First-principles data

Within optB88-vdW, CdSSeZn (space group P-6m2) is found to have a volume of 27.0 Å³/atom.
Within PBE, L12 FePt3 (space group Pm-3m) (remark: not the ground state) is found to have a volume of 14.9 Å³/atom. As measured, it has a volume of 14.42 Å³/atom (diffraction).
Within PBE+D3(BJ), TeZn (+1.5% [110] uniaxial strain) is found to have a volume of 28.3 Å³/atom. In experiments on unstrained TeZn (F-43m), the volume is 28.22 Å³/atom (diffraction).
Within PBE+D3(BJ), AsBrMo (space group R3m) is found to have a volume of 19.7 Å³/atom.
Al2EuSi2 (space group P-3m1) (+1.5% [0001] uniaxial strain) was studied in PET-OMat-S (machine-learned potential), where its volume equals 21.7 Å³/atom. Experiment gives unstrained Al2EuSi2 (P-3m1) a volume of 21.98 Å³/atom (293 K, diffraction).
Within PBEsol, MoTe8Zr (space group P422) is found to have a volume of 28.7 Å³/atom.
O5TaV (space group I4mm) (at 6 GPa) was studied in PBEsol, where its volume equals 16.3 Å³/atom. As measured, O5TaV (Pnma) at ambient pressure has a volume of 16.19 Å³/atom (diffraction).
Within r²SCAN, Sc2In (space group P63/mmc) (-2.4% biaxial strain in the (10-10) plane) is found to have a volume of 22.4 Å³/atom.
Within PBEsol, Al2CNTi4 (space group P-3m1) is found to have a volume of 13.3 Å³/atom.
Within PBEsol, O5SbTa (space group I4mm) is found to have a volume of 18.5 Å³/atom.
Within SevenNet-0 (machine-learned potential), AgTi2 (space group I4/mmm) is found to have a volume of 17.5 Å³/atom.
Within PBEsol, O6Pb2TiZr (space group P4/mmm) (at 7.5 GPa) is found to have a volume of 12.6 Å³/atom.
Within PBEsol, VNbO4 (space group P-4m2) is found to have a volume of 9.8 Å³/atom.
Within LDA, In2PAs (space group P3m1) is found to have a volume of 25.9 Å³/atom.
La2NiSe6Si (space group P4/mmm) was studied in PBEsol, where its volume equals 21.9 Å³/atom.
Within MACE-MPA-0+D3(BJ) (machine-learned potential), AlGaIn2O6 (space group Cm) is found to have a volume of 11.8 Å³/atom.
F3FeLi (space group P213) was studied in revPBE, where its volume equals 11.9 Å³/atom.
Within PBEsol, NaLiY2S4 (space group Cm) is found to have a volume of 20.7 Å³/atom.
Within PBEsol, O5Ta2 (space group Cmmm) (+1% [010] uniaxial strain) is found to have a volume of 13.6 Å³/atom. Measurements on unstrained O5Ta2 (Pmmm) find a volume of 12.73 Å³/atom (diffraction).
MoReS8W2 (space group Imm2) was studied in optB88-vdW, where its volume equals 18.4 Å³/atom.
beta-N4Si3 (+1.5% biaxial strain parallel to (0001)) was studied in GFN1-xTB (tight binding), where its volume equals 11.6 Å³/atom. As measured, unstrained N4Si3 (P63/m) has a volume of 10.39 Å³/atom (200 K, diffraction).
Within PBE, 2H-CuGaO2 (space group P63/mmc) is found to have a volume of 11.4 Å³/atom. In the lab, CuGaO2 (R-3m) shows a volume of 11.32 Å³/atom (diffraction).
Within SevenNet-0 (machine-learned potential), AlO4Ta (space group P-4m2) is found to have a volume of 10.0 Å³/atom. As measured, AlO4Ta (C2/m) has a volume of 11.73 Å³/atom (diffraction).
ordered W0.75Mo0.25Si2 (space group C2/m) (+1.5% biaxial strain parallel to (010)) was studied in PBEsol, where its volume equals 13.7 Å³/atom.
BiF3 (space group Fm-3m) was studied in PBE, where its volume equals 12.1 Å³/atom. In experiments on BiF3 (Fm-3m), the volume is 12.10 Å³/atom (295 K, diffraction).
Within PBEsol, akimotoite (MgSiO3) (space group R-3) is found to have a volume of 8.8 Å³/atom. As measured, it has a volume of 8.75 Å³/atom (diffraction).
Within PBE, ScTe (space group Fm-3m) is found to have a volume of 25.6 Å³/atom. In the lab, ScTe (P63/mmc) shows a volume of 24.71 Å³/atom (293 K, diffraction).
Within PET-MAD-S 1.6 (machine-learned potential), Si (space group C2/m) (at 10 GPa) (remark: doubtful) is found to have a volume of 14.5 Å³/atom. In the lab, Si (Fd-3m) at ambient pressure shows a volume of 20.02 Å³/atom (diffraction).
Within LDA, CdHgZn3S5 (space group R3m) (-1.5% biaxial strain in the (11-20) plane) is found to have a volume of 20.6 Å³/atom.
FeMnNi2 (space group Imm2) (+1% biaxial strain parallel to (100)) was studied in MEAM (force field), where its volume equals 11.7 Å³/atom.
BaCaO6Sn2 (space group P4/mmm) (-1.6% biaxial strain parallel to (001)) was studied in LDA, where its volume equals 12.9 Å³/atom.
Within PET-OMat-S+D3(BJ) (machine-learned potential), AlAsO4 (space group I-4) (-2% [001] uniaxial strain) is found to have a volume of 16.0 Å³/atom. Measurements on unstrained AlAsO4 (P3121) find a volume of 13.66 Å³/atom (diffraction).